Simulation summary

Formula; Symmetry; Case; Functional; Remark; V/N [Å³/atom]; experiment
orthorhombic BrIIn₂S₂; Pmm2; -; PET-OMat-S+D3(BJ) (machine-learned potential); -; 28.4; -
Sc2GaC; R3m; -; DFT-LDA; -; 16.2; -
tetragonal perovskite BaO₃Pb; -; -; DFT-LDA; -; 15.6; BaO3Pb (C2/m): volume = 15.47 Å³/atom (diffraction)
tetragonal SSeZn₂; P-4m2; under 4.5 GPa pressure; DFT (PBEsol); -; 19.7; -
monoclinic NbPt₂S₆Se₂Ta; Cm; (001) plane strained biaxially by -4.5%; rVV10; -; 19.2; -
orthorhombic I₃In₂Na; Immm; (010) plane strained biaxially by -4.5%; DFT (r2SCAN); -; 36.8; -
cubic MoW; Fd-3m; -; AM05; -; 15.5; -
Ca3Bi2; P-3m1; -; PET-MAD-S 1.6 (machine-learned potential); doubtful: it relaxed to a cell whose proportions differ from the given one's by over 8%; 36.0; -
cubic LiPtScSn; F-43m; (001) plane strained biaxially by +1%; MACE-MPA-0 (machine-learned potential); -; 17.3; -
Mg2Cd3S3Se2; R3m; -; BLYP; -; 27.3; -
tetragonal Cu₂PS₄; I-42m; (001) plane strained biaxially by +2.4%; SevenNet-l3i5 (machine-learned potential); -; 20.0; -
LaLuCu2O2Se2; P4mm; -; DFT (r2SCAN); -; 17.0; -